Computed values

Cl9 In5 (R-3c) ((0001) in-plane biaxial strain of +1.2%) was studied in DFT-HSE06, where its computed band gap equals 3.65 eV.

Al1 In1 N2 (P3m1) (sheared by +1.2% between the [1-100] and [0001] axes) was studied in DFT-PBE, where its mean nearest-neighbor separation equals 1.985 Å, its d_min(Al–first shell) equals 1.880 Å and its longest Al bond length in the first coordination shell equals 2.010 Å.

O2 Si1 (Ima2) was studied in DFT-PBEsol, where its average volume per atom equals 18.2 Å3/atom. When O2 Si1 (P3221) is measured, the volume is 12.54 Å³/atom (diffraction).

A 2D sheet of S4 Se2 V1 W2 was studied in RPBE (remark: doubtful), where its work function equals 5.23 eV.

Cd3 Hg1 S3 Te1 (Cm) was studied in PBE+D3 (remark: doubtful: the gap is so narrow that the bands may be inverted), where its hole conductivity effective mass (directional harmonic mean) equals 0.135 m₀.

Mo1 N2 V1 (P-6m2) (fixed NbMoN2 cell) was studied in DFT-PBE, where its mean nearest-neighbor separation equals 2.193 Å and its mean bond length between the V site and its 6 nearest neighbours equals 2.162 Å.

TaMoCo6 (P4/mmm) (at 5 GPa) was studied in DFT-PBEsol, where its near-Fermi-level density of states (DOS, window half-width ≈ 0.2 eV) equals 0.913 states/eV per atom.

Within DFT-PBE, a sheet of ZrPb3S8 is found to have an electron affinity (EA) of 6.53 eV.

Within revPBE, Si2 Sn1 (P-3m1) is found to have a near-Fermi-level density of states (DOS, window half-width ≈ 0.2 eV) of 0.282 states/eV per atom.

Ge2 Ni1 Pd1 (P2_1/m) (-0.75% axial strain in the [010] direction) was studied in DFT-PBE, where its near-Fermi-level density of states (DOS, window half-width ≈ 0.2 eV) equals 0.350 states/eV per atom.

Within HSE06@PBE, InGaAl2N4 (Cm) is found to have a computed band gap of 2.92 eV.

Within DFT-PBEsol, Ba2 O6 Sn1 Ti1 (P4/mmm) (under biaxial strain of +3% in the (110) plane, other dimensions fixed) is found to have a ΔE vs. the undeformed cell of 25.58 meV atom⁻¹ and a direction-averaged in-plane stress σip (positive for tension) of 9.739 GPa.

Within revPBE, Cd1 O4 Sn3 (Pm-3m) is found to have an average volume per atom of 16.3 Å3/atom.

GeBi3SbTe7 (P3m1) was studied in rev-vdW-DF2, where its unit cell dimension a equals 4.367 Å, its c equals 23.85 Å, its crystallographic density Dx equals 7.227 g/cm³, its mean nearest-neighbor separation equals 3.069 Å, its d_min(Ge–first shell) equals 3.011 Å and its longest Ge bond length in the first coordination shell equals 3.021 Å.

SrMgS2 (P4/mmm) was studied in AM05, where its average electron effective mass equals 0.20 m₀.

Within DFT-PBEsol, Ge3 N8 Si3 (P-6) (remark: doubtful: it includes the strain energy of another functional's geometry) is found to have a ΔHf of -0.71 eV per atom.